| Crystal | Symmetry | Case | Functional | Remark | Result | experimental value |
|---|---|---|---|---|---|---|
| NiW4Mo3S14 | R3, no. 146 | - | r2SCAN+rVV10 | - | bulk modulus 79 GPa | - |
| Ga4(P2O7)3 | P21212, no. 18 | - | DFT-HSE06 | - | energy of formation -2.2 eV/atom | - |
| AlTiN2 | P4/mmm | - | DFT-r2SCAN | - | bulk modulus 279 GPa | - |
| Ca3CdZnAs2S2 | P21/m, no. 11 | - | r2SCAN+rVV10 | - | volume 23 Å³/atom | - |
| CsGaSe2 | C2/c, no. 15 | - | DFT-r2SCAN | - | electronic permittivity by r2SCAN 3.99 | - |
| NiHf11O24 | P-1 | - | DFT-r2SCAN | - | density 9.76 g/cm³; energy above competing phases 49 meV/atom; cohesive energy 7.48 eV/atom | - |
| Sc15Ru8OsPt7Si | Cm, no. 8 | (1 1 0)-oriented surface | DFT-PBEsol | - | surface energy 2.1 J/m2 | - |
| Ba2C7O | C2/m, no. 12 | - | DFT-r2SCAN | - | volume 16 Å³/atom | - |
| In9Sn7PTe15 | R-3m, no. 166 | (13-41)-oriented surface | r2SCAN+rVV10 | - | surface energy 0.4 J/m2 | - |
| Ni20GaGe2B6 | Fm-3m, no. 225 | - | DFT-r2SCAN | - | bulk modulus 239 GPa | - |
| Na2LaInPb4 | I4/mmm, no. 139 | (1 0 1)-oriented surface | r2SCAN+rVV10 | - | work function 3.8 eV | - |
| Sc2SbSe | R-3m, no. 166 | - | DFT-r2SCAN | - | net moment 0.0 μB/atom | - |
| ThSiC2 | I-42d, no. 122 | (2 1 1)-oriented surface | DFT-r2SCAN | may be polar | surface energy 1.5 J/m2 | - |
| Ti2Ir3Ga | C2/m | - | DFT-PBEsol | - | net moment 0.0 μB/atom | - |
| LiPb3SiSe4Cl3 | P63, no. 173 | - | DFT-HSE06 | - | theoretical band gap 3.1 eV | - |
| BeSiO3 | Ibam | - | DFT-r2SCAN | - | density-of-states mass of the electrons 0.51 mₑ; density-of-states mass of the holes 2.34 mₑ; electrons' least distance to the next band, among the states near their edge 2.61 eV; electron mass in the lightest direction 0.49 mₑ; electron mass in the heaviest direction 0.56 mₑ; distance from the electrons' edge to the other spin's 0.00 eV | - |
| KCu3Se2 | P-3m1, no. 164 | - | DFT-r2SCAN | - | shear modulus 12 GPa; Young's modulus 30 GPa | - |
| cubic double perovskite barium magnesium tungstate | - | - | DFT-r2SCAN | - | mean surface energy of the equilibrium shape 1.18 J/m²; share of the equilibrium shape on its main form of face 45 %; flatness of the equilibrium shape 1; elongation of the equilibrium shape 1; sphericity of the equilibrium shape 0.97; formation energy of a 5 nm particle -2.887 eV per atom | - |
| TlAgThS3 | Cmcm, no. 63 | - | DFT-r2SCAN | - | shear modulus 17 GPa; Young's modulus 44 GPa | - |
| Y2CO | I41/amd, no. 141 | (1 0 0)-oriented surface | DFT-r2SCAN | on (100), N next to Y, H to C | energy of NH3's fragments side by side in r2SCAN -1.72 eV | - |
| CsV7O16 | P-4, no. 81 | - | DFT-r2SCAN | - | bulk modulus 35 GPa | - |
| Li3AlGeSe5 | Pna21, no. 33 | - | the study of doping limits (r2SCAN, against HSE06's band edges) | - | p-type doping limit above the valence-band top 0.72 eV; n-type doping limit below the conduction-band bottom 0.80 eV; lower doping limit 0.72 eV | - |
| TaBN | P-3m1 | - | r2SCAN+D4 | - | bulk modulus 108 GPa | - |
| LuHf2Pt3Sn2Bi | C2221, no. 20 | - | HSE06 with spin-orbit coupling | - | theoretical band gap 0.9 eV | - |
| Mg2Ti3N2 | R-3m, no. 166 | - | DFT-r2SCAN | - | volume 14 Å³/atom | - |
| Mo2Au2CO2 | R-3m, no. 166 | (0001)-oriented surface | DFT-r2SCAN | - | surface energy 0.0 J/m2 | - |
| ordered Ga0.5Al0.5N | Pmc21, no. 26 | (1 3 0)-oriented surface | DFT-r2SCAN | - | surface energy 2.2 J/m2 | - |
| Ca2PN3 | Cmc21, no. 36 | - | DFT-r2SCAN | - | net moment 0.0 μB/atom | - |
| Chevrel-phase Mo3S4 | - | - | DFT-r2SCAN | - | volume 19 Å³/atom | volume 18.99 Å³/atom (diffraction) |
| AgAs2O6 | C2/m | - | DFT-r2SCAN | - | net moment 0.0 μB/atom | - |
| CuBO2 | I-42d | - | r2SCAN+U | - | net moment 0.0 μB/atom | - |
| ordered In0.625Al0.375BO3 | R-3, no. 148 | - | DFT-r2SCAN | - | energy of formation -2.5 eV/atom | - |